Crystal & Space group & Case & Functional & Remark & Result & experiment \\
\hline
NbMo3 & Immm & - & DFT-r2SCAN & - & ρ(300 K) 4.7 μΩ cm & - \\
Hg3SeTe2 & I-4m2, No. 119 & -0.75% uniaxial strain along [100] & BEEF-vdW & - & E_strained − E_unstrained 0.181 meV atom⁻¹; σ (uniaxial, tension positive) -0.223 GPa & - \\
Ca3PN3 & P4/mmm, No. 123 & on the lattice of Ca3BN3 & rSCAN & - & N(E) within ~0.2 eV of EF 0.410 states/eV per atom & - \\
Lu2RhNi & P4/mmm & - & DFT-PBEsol & - & lowest zone-center optical phonon frequency (negative if imaginary) 73.14 cm-1 & - \\
Rb2ZrClI3Br2 & Cm & - & r2SCAN+rVV10+SOC & doubtful: the cell and its end members may not have kept one structure & E_mix (ref. Rb2ZrClBr5 and Rb2ZrClI5, both I4mm) -6.573 meV atom⁻¹ & - \\
K2FeGeTe4 & I-42m & +1% uniaxial strain along [001] & r2SCAN+rVV10 & - & maximum site-projected spin moment 3.509 μ_B; E_strained − E_unstrained 0.584 meV atom⁻¹; σ (uniaxial, tension positive) 0.596 GPa & - \\
cubic copper(I) nitride & - & +2.25% biaxial strain in the (001) plane, other dimensions held & PBEsol+D3(BJ) & without LO-TO splitting & highest-frequency Γ mode without LO–TO splitting 735 cm-1 & Cu3N (cubic anti-ReO3, Pm-3m): highest zone-centre phonon = 629.1 cm⁻¹ (film, FTIR reflectivity and transmissivity) \\
Ti2AlN & P6_3/mmc, No. 194 & -1% biaxial strain in the (0001) plane & r2SCAN+D3(BJ) & - & volume per atom 12.7 Å³/atom & - \\
HfFeNiSi2 & I-4m2 & -2.4% uniaxial strain along [001] & PET-OMat-S (machine-learned potential) & - & lowest zone-center optical phonon frequency (negative if imaginary) 131.3 cm-1 & - \\
Nb2Pt & I4/mcm & at 6 GPa & PET-MAD-S 1.6 (machine-learned potential) & - & volume per atom 17.3 Å³/atom & - \\
In2Se5S & P1, No. 1 & +2% uniaxial strain along [001] & HSE06+D3(BJ) & - & computed bandgap energy 1.37 eV & - \\
BaO & P63/mmc & - & DFT-r2SCAN & doubtful: two programs disagree under PBEsol & average lattice thermal conductivity at 300 K 6.807 W/mK; basal-plane (⊥ c) lattice thermal conductivity at T = 300 K 5.809 W/mK; lattice contribution to the c-axis thermal conductivity at 300 K 8.804 W/mK; mean κ_lat of the monoisotopic crystal at T = 300 K 6.825 W/mK & BaO (Fm-3m): thermal conductivity = 3 W/(m K) (300 K, experimental value quoted from Landolt-Börnstein) \\